Calculated properties

Calculations on rhombohedral InY$_{3}$As$_{2}$Te$_{2}$ in R3m with r2SCAN yield an elastic shear modulus of 24 GPa and an elastic modulus (E) of 53 GPa.
Calculations on triclinic Mn$_{13}$As$_{12}$O$_{38}$H$_{14}$ in P-1 with r2SCAN+U+rVV10 yield an elastic shear modulus of 10 GPa and an elastic modulus (E) of 26 GPa.
Calculations on orthorhombic HgBa$_{2}$Se$_{2}$ in Cmcm with r2SCAN yield an elastic shear modulus of 15 GPa and an elastic modulus (E) of 37 GPa.
With r2SCAN, we obtain for cubic Pt$_{6}$RhGe in Fm-3m an elastic shear modulus of 66 GPa and an elastic modulus (E) of 181 GPa.
Calculations on cubic Ga$_{2}$Mn$_{3}$C in P4$_{1}$32 with r2SCAN yield an elastic shear modulus of 85 GPa and an elastic modulus (E) of 210 GPa.
With r2SCAN+U, we obtain for orthorhombic MoB$_{2}$O$_{6}$ in Pmn2$_{1}$ an elastic shear modulus of 17 GPa and an elastic modulus (E) of 37 GPa.
With r2SCAN, we obtain for monoclinic VUNaO$_{6}$ in P2$_{1}$/c an elastic shear modulus of 21 GPa and an elastic modulus (E) of 52 GPa.
With r2SCAN, we obtain for orthorhombic IrPtNi$_{2}$O$_{8}$ in Cmmm an elastic shear modulus of 85 GPa and an elastic modulus (E) of 223 GPa.
With r2SCAN, we obtain for Cu2FeGaO4 in P2/m an elastic shear modulus of 57 GPa and an elastic modulus (E) of 153 GPa.
With r2SCAN, we obtain for triclinic Al$_{23}$GdGeSi$_{5}$O$_{48}$ in P1 an elastic shear modulus of 107 GPa and an elastic modulus (E) of 272 GPa.
With r2SCAN, we obtain for orthorhombic AlRuCoSi in Pmmm an elastic shear modulus of 119 GPa and an elastic modulus (E) of 303 GPa.
Calculations on orthorhombic Ni$_{2}$CoB$_{3}$ in Cmcm with r2SCAN yield an elastic shear modulus of 136 GPa and an elastic modulus (E) of 352 GPa.
Calculations on rhombohedral Al$_{4}$Ni$_{4}$Co$_{3}$Si$_{14}$ in R-3m with r2SCAN yield an elastic shear modulus of 55 GPa and an elastic modulus (E) of 147 GPa.
With r2SCAN, we obtain for cubic AgCuPd$_{2}$ in Fm-3m an elastic shear modulus of 27 GPa and an elastic modulus (E) of 78 GPa.
Calculations on VO2F·H2O in P21 with r2SCAN+rVV10 yield an elastic shear modulus of 31 GPa and an elastic modulus (E) of 73 GPa.
Calculations on monoclinic Ag$_{4}$TeO$_{5}$ in C2/c with r2SCAN yield an elastic shear modulus of 13 GPa and an elastic modulus (E) of 36 GPa.
With r2SCAN, we obtain for rhombohedral calcium orthoborate (Ca$_{3}$(BO$_{3}$)$_{2}$) in R-3c an elastic shear modulus of 39 GPa and an elastic modulus (E) of 102 GPa.
With r2SCAN, we obtain for LiTaO2 in P63/mmc an elastic shear modulus of 94 GPa and an elastic modulus (E) of 237 GPa.
Calculations on Sr2Fe2GeO7 in P21 with r2SCAN+U yield an elastic shear modulus of 36 GPa and an elastic modulus (E) of 94 GPa.
Calculations on tetragonal Ac$_{9}$RaSb$_{6}$Te$_{3}$Se in P4/mmm with r2SCAN+rVV10 yield an elastic shear modulus of 29 GPa and an elastic modulus (E) of 73 GPa.
Calculations on TiCoSi in Pnma with PBEsol yield an elastic shear modulus of 109 GPa and an elastic modulus (E) of 277 GPa.
Calculations on rhombohedral MgCaTeSe in R3m with r2SCAN+rVV10 yield an elastic shear modulus of 32 GPa and an elastic modulus (E) of 80 GPa.
With r2SCAN+rVV10, we obtain for tetragonal SnBe$_{3}$Cu$_{4}$ in P4/nmm an elastic shear modulus of 30 GPa and an elastic modulus (E) of 82 GPa.
With r2SCAN, we obtain for tetragonal ordered Na$_{0.4}$Li$_{1.6}$O in I4/mmm an elastic shear modulus of 65 GPa and an elastic modulus (E) of 153 GPa.
With PBEsol, we obtain for omega-phase titanium an elastic shear modulus of 63 GPa and an elastic modulus (E) of 161 GPa. As measured, it has a shear modulus of 60 GPa (polycrystal, resonant ultrasound) and a Young's modulus of 152 GPa (polycrystal, resonant ultrasound).
With r2SCAN+rVV10, we obtain for rhombohedral TlO$_{2}$H in R3m an elastic shear modulus of 19 GPa and an elastic modulus (E) of 54 GPa.
Calculations on trigonal Zr$_{3}$HfLiNaN$_{6}$ in P3$_{1}$12 with PBEsol yield an elastic shear modulus of 131 GPa and an elastic modulus (E) of 317 GPa.
With r2SCAN, we obtain for Ti2Nb2Al4Si2C9 in P-3m1 an elastic shear modulus of 157 GPa and an elastic modulus (E) of 381 GPa.
With r2SCAN, we obtain for Y3BiO7 in Pnma an elastic shear modulus of 71 GPa and an elastic modulus (E) of 180 GPa.
Calculations on Nb7Ge2C6 in R-3m with r2SCAN yield an elastic shear modulus of 130 GPa and an elastic modulus (E) of 329 GPa.
With r2SCAN, we obtain for TlTi5O4Te2 in P4/mmm an elastic shear modulus of 24 GPa and an elastic modulus (E) of 66 GPa.
With r2SCAN, we obtain for tetragonal Pt$_{2}$Ru$_{5}$Zr$_{4}$Hf$_{2}$ in I4/mmm an elastic shear modulus of 86 GPa and an elastic modulus (E) of 225 GPa.